Formula, Symmetry, System, measured, Method, Remark, Result
InAl4PAs4, R3m, +1.5% uniaxial strain along [0001], -, PBEsol, doubtful, static dielectric constant 12.4
ordered Mg₀.₅Zn₀.₅O, "P3̄m1, trigonal", P = 5 GPa, Mg0.5Zn0.5O (alloy): band gap 4.5 eV (film), PBE0, -, computed band gap 4.61 eV
SrCaAgBi, F-43m, -, -, r2SCAN, -, shear modulus (Hill average) 21.58 GPa; Young's modulus (Hill average) 54.25 GPa; elastic constant C11 74.92 GPa; elastic constant C12 18.36 GPa; elastic constant C44 17.99 GPa; Poisson's ratio (Hill average) 0.257
CaAuLi, "Imm2, orthorhombic", P = 6 GPa, -, HSE06, -, lowest optical phonon at the zone centre (negative if imaginary) 59.65 cm⁻¹
Zr₄AlC₂Sb, "P6̄m2, hexagonal", -, -, mBEEF, -, density of states within about 0.2 eV of the Fermi level 0.356 states/eV per atom
NiRu, "P4/mmm, tetragonal", same cell size and shape as NiPt, -, r2SCAN+SOC, -, magnetic moment 0.02 μB per atom
BaAl2GaSi, I4mm, -, -, PET-MAD-S 1.6 (machine-learned potential), -, formation energy -0.38 eV per atom
Na₂LiRhH₆, "Fm3̄m, cubic", -, -, r2SCAN, -, computed band gap 3.43 eV
AuGaSn, F-43m, -, -, r2SCAN, -, formation energy -0.12 eV per atom
Ba2Ca2As2O, I4/mmm, -, -, HSE06, -, electron effective mass 0.24 electron masses
AgGaTe2, R-3m, -, "AgGaTe2 (chalcopyrite, I-42d): band gap 1.35 eV", HSE06, -, computed band gap 0.00 eV
Cu3Au-type TiIr₃, -, -, volume 14.21 Å³/atom (diffraction), MS2, -, volume 14.1 Å³ per atom
NiCuIn₄, "P4/mmm, tetragonal", P = 6 GPa, -, LDA, -, volume 18.1 Å³ per atom
PdRhIn2, P4/mmm, -, -, PBEsol, -, elastic Debye temperature 245.9 K
HfZrC, Pmn21, -, -, r2SCAN, -, electron-phonon coupling constant λ 0.385; electrons' mean free path at 300 K 4.817 nm
Ta₃W₂Mo, "P2/m, monoclinic", -, -, HSE06, -, density of states within about 0.2 eV of the Fermi level 0.580 states/eV per atom
CrNi₂, "P6₃/mmc, hexagonal", -, -, PBEsol, -, density 8.839 g/cm³; mean distance to the nearest neighbour 2.445 Å; lattice constant a 2.468 Å; lattice constant c 12.06 Å; mean distance from the Ni site to its 12 nearest neighbours 2.471 Å
HfTaPdSi₂, "Cm, monoclinic", -, -, MACE-MPA-0 (machine-learned potential), -, volume 15.7 Å³ per atom
TlHBr, "Immm, orthorhombic", -, -, PET-MAD-S 1.6 (machine-learned potential), doubtful: the cell is unstable against strain in DFT, shear modulus (Hill average) 3.53 GPa; Young's modulus (Hill average) 8.87 GPa; Poisson's ratio (Hill average) 0.256; longitudinal speed of sound in a polycrystal 1.454 km/s; transverse speed of sound in a polycrystal 0.833 km/s; elastic Debye temperature 87.69 K
zinc blende cadmium sulfide, "F4̄3m, cubic", (110)-plane biaxial strain: -0.5%, "CdS (F-43m): highest zone-centre phonon 246 cm⁻¹ (film, 4.1 nm, 100 K, in situ resonant Raman)", PBEsol, without LO-TO splitting, highest zone-center phonon 237 cm⁻¹
KBaSeI, P4/mmm, -, -, PBEsol, -, shear modulus (Hill average) 13.74 GPa; Young's modulus (Hill average) 34.98 GPa; elastic constant C11 50.22 GPa; elastic constant C12 28.26 GPa; elastic constant C13 6.25 GPa
HfAg, P21/m, -, -, HSE06, -, computed band gap 0.00 eV
ScRhCuSi, "F4̄3m, cubic", -, -, LAK, -, formation energy -0.57 eV per atom
Ge₃O₄, "P2₁/c, monoclinic", uniaxial [001] strain of -0.75%, -, r2SCAN+rVV10, -, volume 12.7 Å³ per atom